Simulation summary

tetragonal Ti2PdZn (P4/mmm), (110) surface, 9.0 Å thick film; DFT-PBE; electronic density of states near the Fermi level (within about 0.2 eV): 1.508 states/eV per atom
trigonal Cs2HfF6 (P-3), neutral Cs vacancy defect (Vac_Cs), 27-atom host supercell; DFT-PBEsol; net magnetic moment of the simulation cell (spin only): 1 μ_B; highest spin moment of any atom: 0.092 μ_B
cubic Ag2O (Pn-3m), (111) surface, 8.2 Å thick film; WC; calculated Eg^dir: 0.616 eV [lab value: bulk Ag2O (Pn-3m): band gap = 1.4 eV]
rhombohedral CaSiO3 (R-3c); DFT-r2SCAN; cell volume per atom: 13.8 A^3/atom [lab value: CaSiO3 (P-1): volume = 12.56 Å³/atom (diffraction)]
trigonal Sn3SSe5 (P3m1); PBE+D3(BJ); unit-cell edge length a: 3.812 Å; c-axis lattice parameter: 17.93 Å
SrSi2 (P4332), (001) surface, 6.6 Å film; DFT-r2SCAN; mean nearest-neighbour (NN) spacing: 2.627 Å; film thickness (nucleus to nucleus): 5.197 Å; minimum atomic pair distance r_min: 2.336 Å
PbSO3, 2D form; DFT-r2SCAN; calculated E_gap: 4.20 eV
trigonal Zr2CN (P-3m1), neutral Zr vacancy defect (Vac_Zr) (next to 3 C and 3 N), 36-atom host supercell; DFT-PBEsol; electronic density of states near the Fermi level (within about 0.4 eV): 0.256 states/eV per atom
orthorhombic MnFeNi2 (Pmmm), (110) surface, 4.2 Å thick film; optB88-vdW; E_vac − EF: 4.39 eV
thenardite (Na2SO4) (Fddd); HSE06@PBE; calculated widest gap in the density of states around EF: 6.737 eV; calculated electronic gap between occupied and empty levels: 6.737 eV
orthorhombic W3GeSi5 (Fmm2); DFT-r2SCAN; unit-cell edge length a: 4.570 Å; lattice parameter b: 13.71 Å; c-axis lattice parameter: 7.863 Å
orthorhombic PtPdSi2 (Pmn21); DFT-PBEsol; electronic density of states near the Fermi level (within about 0.4 eV): 0.263 states/eV per atom
trigonal Sn3S5Se (P3m1), neutral Se-on-S antisite (Se_S) (site 1 of 5), 36-atom host supercell; HSE06@PBE; calculated widest gap in the density of states around EF: 1.446 eV; calculated electronic gap between occupied and empty levels: 1.446 eV
tetragonal WCrN2 (I4mm), (110) surface, 7.8 Å thick film; SevenNet-l3i5 (machine-learned potential); surface formation energy: 1.67 J/m2
GdFeO3-type BaZrS3, (001) surface, 10.4 Å thick film; DFT-PBE; ionization potential (IP): 5.67 eV
hexagonal Ge3Si3N8 (P-6), neutral N vacancy defect (Vac_N) (next to 1 Ge and 2 Si), 28 atoms per supercell, pure elements as reference; MACE-MPA-0 (machine-learned potential); E_f: 3.66 eV
monoclinic Si4Ge3Sn (Cm), neutral Sn vacancy defect (Vac_Sn), 32 atoms per supercell, pure elements as reference; DFT-PBEsol; E_f: 2.27 eV
orthorhombic LaScO3 (Pnma), (001) surface, 8.6 Å thick film; DFT-PBE; ionization potential (IP): 5.40 eV
tetragonal HfZr3O8 (I-42m), F substituting for O (F_O) (next to 1 Hf and 1 Zr), 1 of 16 replaced; DFT-PBE; unit-cell edge length a: 5.185 Å; c-axis lattice parameter: 10.40 Å; average distance from the impurity site to the 2 nearest atoms: 2.232 Å; change in average atomic volume: 0.834 %
wurtzite AlN (P63mc), Zn substituting for Al, 12.5% Zn; DFT-PBEsol; unit-cell edge length a: 3.135 Å; c-axis lattice parameter: 5.033 Å; average distance from the impurity site to the 4 nearest atoms: 1.991 Å; change in average atomic volume: 1.637 %
hexagonal ZrTi2 (P6/mmm), (10-10) surface, 4.0 Å thick film; DFT-PBEsol; E_vac − EF: 3.64 eV
triclinic Cd3HgZn2Te6 (P1); Stillinger-Weber (force field); S-wave velocity of the polycrystalline material: 1.756 km s⁻¹; ΘD (elastic): 184.4 K
hexagonal BN (P-6m2), 2D form, 1 ML; DFT-r2SCAN; calculated Eg^dir: 5.437 eV [lab value: BN (hexagonal (layered), P63/mmc): smallest direct gap = 6.42 eV (film, 300 K, photocurrent excitation spectroscopy)]
cubic SrHF (F-43m); DFT-r2SCAN; cell volume per atom: 16.4 A^3/atom
Al3AsSb2 (Imm2), (010) surface, 12.7 Å film; PET-OMat-S (machine-learned potential); surface formation energy: 0.54 J/m2
cubic CoFe (Pm-3m), (110) surface, 7.7 Å thick film; DFT-PBEsol (remark: doubtful: the cells may differ in a second way, such as a distortion that only some of them made, so their differences needn't come from the stated change); surface formation energy: 2.16 J/m2
orthorhombic HgSO4 (Pmn21), 2D form, thickness of 2 layers; SevenNet-0+D3(BJ) (machine-learned potential); energy of cleavage: 0.66 J/m2
InGaTe2 (P63mc), sheet, 1 layer; optB86b-vdW (remark: doubtful); electron affinity: 4.12 eV
trigonal Cd6S5Te (P3m1), neutral Li in an interstitial position (Li_i), 36 atoms per supercell, pure elements as reference; DFT-PBEsol; E_f: -0.33 eV
MoSSe (Cm), sheet, 2 layers; DFT (LDA); calculated E_gap: 1.07 eV [lab value: MoSSe (P3m1): optical gap = 1.78 eV (film, 1 layer, 0 K, photoluminescence of the neutral exciton)]
MgZn3O4 (P3m1), (11-20) surface, 6.5 Å film; PBE+D3(BJ) (remark: doubtful: it includes the strain energy of another functional's geometry); surface formation energy: 1.54 J/m2
monoclinic Mg3Cd5Se2Te6 (Cm), As substituting for Te (As_Te) (site 6 of 6), 1 of 18 replaced; DFT-r2SCAN (remark: doubtful: it includes the strain energy of another functional's geometry); substitution energy E_sub: 1.67 eV